Simulation summary

We ran DFT-PBE on a (0001)-oriented slab of indium (approximately 8 Å thick, with Ag on the outermost In sites) and found that its work function is 4.2 eV.
We ran DFT-PBEsol on monoclinic TlTiPSe5 [C2/m] (remark: doubtful) and found that its hole mass (harmonic mean over directions) is 1.120 m_e.
When the (100) CdSb-type zinc monoarsenide surface (8.6 Å thick) is calculated with SCAN, the ionization potential is 5.3 eV.
When rhombohedral BiSbTe2Se [R3m] is calculated with PBE0+D3(BJ)-ATM, the theoretical band gap is 1.0 eV.
We ran DFT-PBE on the (110) half-Heusler TaFeSb surface (10.5 Å thick) (remark: doubtful) and found that its surface energy is 2.0 J/m².
When the V_Mo^{×} defect (site 2 of 2) in trigonal Ta2Mo2SSe7 [P3m1] (supercell size: 36 atoms, reference: pure elements) is calculated with rVV10 (remark: doubtful: it includes the strain energy of another functional's geometry), the formation energy is 4.7 eV.
When a sheet of orthorhombic Bi2Se3 [Pnma] (1 layer) is calculated with HSE06@PBE, the ionization potential is 5.9 eV.
When the (110) c-boron arsenide surface (15.3 Å thick) is calculated with PBE+D3(BJ), the ionization potential is 4.9 eV.
When the (100) surface of PdZnAl4 [I422] (12.4 Å film) is calculated with DFT-PBE, the work function is 4.3 eV.
When trigonal Ga3Al2InN6 [P31m] is calculated with DFT-r2SCAN, the longitudinal speed of sound in a polycrystal is 7.800 km/s, the transverse speed of sound in a polycrystal is 4.427 km/s and the elastic Debye temperature is 646.8 K.
We ran HSE03 on Mg3ZnO4 [P4/mmm] (under +1.6% of biaxial strain in the (001) plane) and found that its theoretical widest gap near the Fermi level is 3.460 eV and its theoretical gap between filled and empty levels is 3.460 eV.
When the (11-20) hexagonal Ti2OS2 surface [P-6m2] (10.0 Å thick) is calculated with DFT-PBEsol, the surface energy is 0.9 J/m².
We ran DFT-PBE on α-germanium telluride [R3m] and found that its volume is 28 Å³ per atom. In the lab, GeTe (Fm-3m) shows a volume of 26.81 Å³/atom (diffraction).
When the (110) tetragonal RhCoAl2 surface [P4/mmm] (8.3 Å thick) is calculated with PET-OMat-S (machine-learned potential), the surface energy is 1.9 J/m².
When the V_N^{×} defect (site 3 of 4) in tetragonal Ti8N5 [P-4m2] (in the titanium-rich limit, using a cell of 26 atoms) is calculated with PET-MAD-S 1.6 (machine-learned potential), the formation energy is 0.4 eV.
We ran DFT-PBE on the (11-20) hexagonal SrAgAs surface [P63/mmc] (6.7 Å thick) and found that its work function is 4.1 eV.
When a 2D sheet of monoclinic Sn3S2Se4 [Cm] (thickness of 2 layers) is calculated with PBE+D3(BJ), the mean distance to the nearest neighbour is 2.654 Å, the height between the outermost atoms is 9.210 Å and the mean spacing of the layers is 5.969 Å.
When the V_Si^{×} defect (site 2 of 3) in orthorhombic Si3C [Imm2] (in the silicon-rich limit, using a cell of 40 atoms) is calculated with DFT-PBEsol, the formation energy is 1.0 eV.
We ran MACE-MPA-0 (machine-learned potential) on a 2D sheet of VCrBr6 and found that its formation energy is -1.0 eV per atom.
When rock-salt RbF [Fm-3m] is calculated with PBEsol+D3(BJ), the volume is 21 Å³ per atom. Measurements on it find a volume of 22.43 Å³/atom (diffraction).
When CdMnSeTe [R3m] is calculated with DFT-PBEsol (remark: not the ground state), the net magnetic moment is 1.2 μB per atom.
When monoclinic AlGa3B2P6 [Pm] is calculated with DFT-PBE, the formation energy is -0.3 eV per atom.
When a neutral H vacancy (4-fold site) in LaScH4 [R-3m] (24-atom cell, from the pure elements) is calculated with DFT (LDA) (remark: doubtful: it includes the strain energy of another functional's geometry), the formation energy is 1.5 eV.
When orthorhombic ordered Sn0.125Si0.375Ge0.5 [Fmm2] is calculated with SevenNet-l3i5 (machine-learned potential), the volume is 24 Å³ per atom.